Calculated properties

At the r2SCAN level, FeCo3B4 (space group Cm) shows a net magnetization of 0.16 μ_B/atom.
At the AM05 level, a neutral vacant Sb site (Va_Sb) in Ni2SnSb (space group #187) (32-atom simulation cell) shows an electronic DOS in a window of about ±0.4 eV centered on the Fermi energy of 0.543 states/eV per atom.
At the PBEsol level, a thin film exposing the (111) face of Y6Al2C (roughly 11 angstroms thick, using the ordered phase's crystallographic axes, outermost aluminum atoms replaced by tin) shows an average nearest-neighbor distance of 2.590 Å, a thickness t measured between outermost atomic centres of 8.384 Å and a substituent–host nearest-neighbor distance in the film of 3.338 Å.
According to SG4, a La-for-Y substitution (La_Y) (14-fold site) in Y5Pd4In (space group #123) (1 in every 20 substituted) has an electronic DOS in a window of about ±0.4 eV centered on the Fermi energy of 0.676 states/eV per atom.
At the r2SCAN level, CeSbTe(101) surface (space group #129) (7.8 Å thick film) shows a workfunction of 4.70 eV.
At the rev-vdW-DF2 level, a thin film exposing the (110) face of Ca2YZn3 (about 8 Å thick, with magnesium in place of the outermost calcium) shows an electronic DOS in a window of about ±0.2 eV centered on the Fermi energy of 0.649 states/eV per atom.
At the PBEsol level, a Cs-for-K substitution (Cs_K) in KNaRu2O6 (space group #15) (1 in every 4 substituted) (remark: not the ground state; doubtful: two programs disagree under PBEsol) shows a substitution energy E_sub of 0.17 eV.
At the PBE0 level, orthorhombic GeSe shows a calculated energy gap of 2.16 eV. Measurements on GeSe (Pnma) find a band gap of 1.16 eV (orthorhombic).
At the r2SCAN level, Tl2Se5(010) surface (space group #12) (12.3 Å thick film) shows an electron affinity of 4.15 eV.
At the HSE06 level, Rb2I2Cl11F (space group #1) (closely spaced impurity pair) (remark: doubtful: the cells may differ in a second way, such as a distortion that only some of them made, so their differences needn't come from the stated change) shows a calculated widest DOS gap near the Fermi level E_F of 2.506 eV and a calculated HOMO-LUMO gap of 2.506 eV.
At the HSE06 level, MnBeTe2 (space group #8) (remark: not the ground state) shows a net magnetization of 1.25 μ_B/atom.
At the WC level, Sc4TiN4(100) surface (space group #87) (7.0 Å thick film) shows an electronic DOS in a window of about ±0.2 eV centered on the Fermi energy of 0.478 states/eV per atom.
According to HSE06, In5NP3As(010) surface (space group #8) (6.1 Å thick film) has a calculated min. direct gap of 1.681 eV.
At the optB88-vdW level, rock-salt InP (space group Fm-3m) shows a volume per atom of 22.0 Å^3/atom. In experiments on InP (F-43m), the volume is 25.27 Å³/atom (diffraction).
According to r2SCAN+D4, a neutral O vacancy (site 3 of 3) in BaSe2O5 (space group C2/c) (32-atom cell) has a calculated widest DOS gap near the Fermi level E_F of 2.385 eV and a calculated HOMO-LUMO gap of 2.385 eV.
According to HISS+SOC, a thin film exposing the (100) face of Pd2ZnIn2 (roughly 10 angstroms thick, using the ordered phase's crystallographic axes) has an electronic DOS in a window of about ±0.2 eV centered on the Fermi energy of 0.347 states/eV per atom.
At the HSE06 level, a neutral N interstitial in Ni4CuIn (space group F-43m) (24-atom cell, from the pure elements) (remark: not the ground state; doubtful: it includes the strain energy of another functional's geometry) shows an E_form of 1.23 eV.
According to PBEsol, MgYPd2(110) surface (space group #123) (9.5 Å thick film) has an electronic DOS in a window of about ±0.2 eV centered on the Fermi energy of 0.423 states/eV per atom.
At the r2SCAN level, Ca2Al2SiGeO8F2 (space group C2) shows a volume per atom of 11.1 Å^3/atom.
At the PBEsol level, IrPt3Ni3 (space group #148) shows a net magnetization of 0.25 μ_B/atom.
At the r2SCAN+SOC level, the (10-11) surface of SrZn2 (space group P6/mmm) (14.2 Å film) shows a calculated energy gap of 0.00 eV.
At the PET-OMAD-S (machine-learned potential) level, a Ga-for-Pb substitution (Ga_Pb) in PbHgSSe (space group #156) (1 in every 9 substituted) shows a substitution energy E_sub of 0.27 eV.
At the SevenNet-0 (machine-learned potential) level, a neutral vacant Y site (Va_Y) in Y2Ir4Ge3Si (space group #115) (40-atom supercell, referenced to the pure elements) shows an E_form of 3.96 eV.
At the vdW-DF3-opt2 level, ScSeS(110) surface (space group #12) (14.5 Å thick film) shows an ionisation energy of 4.53 eV.
At the MACE-MPA-0+D3(BJ) (machine-learned potential) level, SiAsS (space group P-1) shows a volume per atom of 23.3 Å^3/atom.
According to r2SCAN, LaYO2Te (space group #107) has a shear modulus (VRH average) of 33.15 GPa, a modulus of elasticity (Hill average) of 87.14 GPa, a C11 of 172.3 GPa, a C12 of 41.67 GPa, a C13 of 41.30 GPa and a C33 of 120.4 GPa.
At the PBEsol level, Ge substituting for As (site 3 of 3) in Ba2Au3CuAs4 (space group C222) (1 in 12) shows a lattice parameter a of 6.493 Å, a cell parameter along the b axis of 6.487 Å, a lattice parameter c of 10.33 Å, an average nearest-neighbor distance at the 5-coordinate dopant site of 2.556 Å and a per-atom volume change ΔV/V_0 of -0.015 %.
At the AM05 level, a neutral Al vacancy (site 2 of 2) in Ga4Al2PAs5 (space group Pm) (24-atom cell, from the pure elements) (remark: doubtful: it includes the strain energy of another functional's geometry) shows an E_form of 3.47 eV.
At the r2SCAN+D4 level, BaZn2Bi2 (space group #139) shows a ΔE_f of -0.44 eV atom⁻¹.
According to HSE06, Zn2ZrGe2(001) surface (space group #63) (7.6 Å thick film) (remark: doubtful: it includes the strain energy of another functional's geometry) has a surface energy of 1.30 J m⁻².
At the PET-OMat-S (machine-learned potential) level, a neutral vacant Cd site (Va_Cd) in MgCdZn4Te6 (space group #156) (48-atom supercell, referenced to the pure elements) shows an E_form of 1.78 eV.
At the PET-MAD-S 1.6 (machine-learned potential) level, Cu2CdGeSTe3 (space group #8) shows a bulk modulus K of 54 GPa.